DFT results

Q: What does GW (G₀W₀@PBEsol) give for ordered Mg0.25Zn0.75O (space group Amm2)?
A: The calculated smallest direct gap is 2.498 eV.
As measured, Mg0.25Zn0.75O (alloy, P63mc) has a band gap of 3.83 eV (film, optical absorption).

Task: estimate the PET-OMat-S (machine-learned potential) result for Mg3 S2 Se1 (space group I-4m2).
Answer: bulk modulus 50 GPa

Q: What does PBEsol give for MgLiSn (space group F-43m)?
A: The density is 3.877 g/cm³, the mean distance to the nearest neighbour is 2.753 Å, the lattice constant a is 6.357 Å and the mean distance from the Li site to its 8 nearest neighbours is 2.753 Å.

Task: estimate the TPSS result for Sr3Ru2O7 (space group I4/mmm).
Answer: density of states within about 0.4 eV of the Fermi level 0.325 states/eV per atom, spin polarisation near the Fermi level -43.98 % and largest spin moment on one atom 1.385 μB

Task: estimate the PBE result for Hf3 Si8 Ta1 (space group C222) (on the lattice of Ti3TaSi8).
Answer: density of states within about 0.4 eV of the Fermi level 0.212 states/eV per atom

Q: What does PBE give for MgCdZnS3 (space group P3m1)?
A: The elastic Debye temperature is 286.1 K.

Q: What does vdW-DF2 give for ordered Sc0.5Al0.5N (space group P3m1) (+1.2% uniaxial strain along [11-20])?
A: The energy relative to the unstrained cell is 1.044 meV/atom and the uniaxial stress, positive in tension is 2.084 GPa.

Q: What does r2SCAN give for ordered W0.5Mo0.5O3 (space group Imma) (+1% biaxial strain in the (100) plane)?
A: The calculated band gap is 0.47 eV.

Task: estimate the rSCAN result for fluorite-type Al2Cu (space group Fm-3m).
Answer: volume 15.7 Å³ per atom
Measurements on Al2Cu (I4/mcm) find a volume of 14.96 Å³/atom (diffraction).

Task: estimate the LDA result for tin monotelluride (SnTe) (space group R-3m) (on the lattice of PtTe).
Answer: mean Fermi velocity 7.992 10⁵ m/s

Task: estimate the PBEsol result for fluorite-type mercury(II) fluoride (at 2.5 GPa) (remark: doubtful).
Answer: static dielectric constant 10.6

Task: estimate the r2SCAN result for ordered Nb0.75Ta0.25O2 (space group C222).
Answer: longest distance from O to its first shell of neighbours 2.229 Å

Task: estimate the PBEsol result for Cd3 Ga2 O8 Sn1 (space group Cm).
Answer: formation energy -1.39 eV per atom

Q: What does GFN1-xTB (tight binding) give for wurtzite Si0.5Ge0.5 (+2.4% uniaxial strain along [11-20])?
A: The calculated smallest direct gap is 0.764 eV.

Task: estimate the GLLB-SC result for NaBiSn2O6 (space group P4mm) (at 3 GPa).
Answer: mean electron effective mass 0.34 electron masses

Q: What does PBE give for PtZnSi2 (space group P-3m1)?
A: The volume is 17.2 Å³ per atom.

Q: What does EAM (force field) give for Ag1 Zr3 (space group Pm-3m)?
A: The lowest optical phonon at the zone centre (negative if imaginary) is 119.4 cm⁻¹.

Task: estimate the PBEsol result for wurtzite indium(III) nitride (+0.75% biaxial strain in the (0001) plane).
Answer: strain normal to the (0001) plane -0.608 %

Q: What does PBE+D3(BJ) give for zinc(II) sulfide (ZnS) (space group P6_3mc) (+3.38% shear strain between [1-100] and [0001])?
A: The calculated smallest direct gap is 2.217 eV.
Experiment gives unstrained ZnS (β, F-43m) a band gap of 3.6 eV (0 K).

Q: What does SevenNet-l3i5 (machine-learned potential) give for ordered Al0.25In0.75N (space group Pm-3m)?
A: The shear modulus (Hill average) is 94.00 GPa, the Young's modulus (Hill average) is 241.5 GPa, the elastic constant C11 is 295.1 GPa, the elastic constant C12 is 133.0 GPa and the elastic constant C44 is 103.8 GPa.

Task: estimate the PET-OMAD-S (machine-learned potential) result for delafossite copper indium oxide (space group R-3m) (+0.75% biaxial strain in the (0001) plane).
Answer: energy relative to the unstrained cell 0.917 meV/atom and mean in-plane stress, positive in tension 1.418 GPa

Task: estimate the PBE result for NiCu2Al (space group P2/m).
Answer: volume 12.2 Å³ per atom

Q: What does PBE give for Hf2Zr2N3 (space group R3m)?
A: The density of states within about 0.2 eV of the Fermi level is 0.645 states/eV per atom.

Task: estimate the PBE result for Cl3 I3 Rb2 W1 (space group R3m) (remark: doubtful: it includes the strain energy of another functional's geometry).
Answer: formation energy -1.32 eV per atom

Task: estimate the GW (G₀W₀@PBE) result for zinc-blende indium(III) phosphide (space group F-43m) (+3% biaxial strain in the (001) plane, other dimensions held).
Answer: calculated band gap 0.73 eV
In experiments on unstrained InP (cubic, F-43m), the band gap is 1.34 eV (293 K).

Q: What does PBEsol give for InGa6AlN8 (space group Cm) (-1.5% uniaxial strain along [100])?
A: The mean electron effective mass is 0.17 electron masses.

Q: What does PET-MAD-S 1.6 (machine-learned potential) give for Ge2Si (space group C2/m) (+0.5% biaxial strain in the (001) plane)?
A: The lowest optical phonon at the zone centre (negative if imaginary) is 91.53 cm⁻¹.

Q: What does PBE give for Co1 W5 (space group Cmmm) (at 7.5 GPa)?
A: The net magnetic moment is 0.27 μB per atom.

Q: What does MACE-MPA-0 (machine-learned potential) give for Hg1 S3 Zn2 (space group P3m1)?
A: The volume is 22.3 Å³ per atom.

Task: estimate the PBEsol result for bct elemental tin (space group I4/mmm).
Answer: volume 26.2 Å³ per atom
Measurements on Sn (I4/mmm) find a volume of 29.51 Å³/atom (diffraction).

Task: estimate the PBE+D3(BJ) result for NaCl-type cuprous iodide (remark: doubtful).
Answer: density of states within about 0.2 eV of the Fermi level 0.268 states/eV per atom

Task: estimate the PBE+D3(BJ) result for Hf1 S1 Te1 (space group R3m).
Answer: bulk modulus 33 GPa